{"formula": "rhombohedral MgAl2S2Se2", "sg": "R-3m", "xc": "MACE-MPA-0+D3(BJ) (machine-learned potential)", "Voigt–Reuss–Hill shear modulus [GPa]": 24.66, "VRH Young's modulus [GPa]": 63.83, "elastic tensor component C11 [GPa]": 96.36, "elastic tensor component C12 [GPa]": 37.60, "elastic tensor component C13 [GPa]": 24.61, "elastic tensor component C33 [GPa]": 98.97}
{"formula": "cubic Ag", "sg": "Im-3m", "xc": "r²SCAN", "mean magnitude of the group velocity on the Fermi surface [10⁵ m/s]": 14.70}
{"formula": "cubic Cs3Sb", "case": "-2.4% axial strain in the [110] direction", "xc": "PBEsol", "remark": "doubtful", "average electronic part of the relative permittivity": 8.173, "n_avg (long-wavelength limit, mean over directions)": 2.859, "experiment": "unstrained Cs3Sb (phase not stated): refractive index = 1.98 (at 405 nm)"}
{"formula": "cubic Co", "sg": "Fm-3m", "xc": "PBEsol", "Debye temperature from elastic constants [K]": 544.3, "experiment": "Debye temperature = 410 K (cubic)"}
{"formula": "hexagonal CoSi", "sg": "P63/mmc", "xc": "PBEsol", "average volume per atom [A^3/atom]": 14.4}
{"formula": "hexagonal Y2SeTe2", "sg": "P-6m2", "xc": "MACE-MPA-0 (machine-learned potential)", "Voigt–Reuss–Hill shear modulus [GPa]": 15.91, "VRH Young's modulus [GPa]": 42.28, "elastic tensor component C11 [GPa]": 68.01, "elastic tensor component C12 [GPa]": 47.01, "elastic tensor component C13 [GPa]": 6.51, "elastic tensor component C33 [GPa]": 113.3}
{"formula": "In2O3", "sg": "P3121", "xc": "r²SCAN+rVV10", "electron effective mass [m_0]": 0.14, "experiment": "In2O3 (Ia-3): electron mass = 0.3 m_e (density-of-states)"}
{"formula": "ε-Ti2N", "sg": "P42/mnm", "xc": "PBE", "E_f [eV atom⁻¹]": -1.33, "experiment": "formation enthalpy = -397.4 kJ/mol (handbook value quoted as experimental)"}
{"formula": "ZrPtS2Te2", "case": "isolated sheet", "xc": "LDA", "remark": "doubtful", "vacuum work function [eV]": 4.75}
{"formula": "rhombohedral ordered PdSi0.25Ge0.75", "sg": "R3", "xc": "r²SCAN+rVV10", "electronic density of states at the Fermi level N(E_F) [states/eV per atom]": 0.322}
{"formula": "FeNiHf2O6", "sg": "R3", "case": "+3% biaxial strain in the (0001) plane", "xc": "PBEsol", "lattice parameter a [Å]": 5.464, "unit cell dimension c [Å]": 13.37, "theoretical density [g/cm3]": 8.178, "avg. NN distance r_NN [Å]": 2.068, "shortest Ni nearest-neighbour distance [Å]": 2.133, "maximum first-shell Ni–neighbour separation r_max [Å]": 2.156}
{"formula": "triclinic CHfSiO6", "sg": "P1", "case": "+2% biaxial strain parallel to (100)", "xc": "PBE", "electron effective mass [m_0]": 1.97}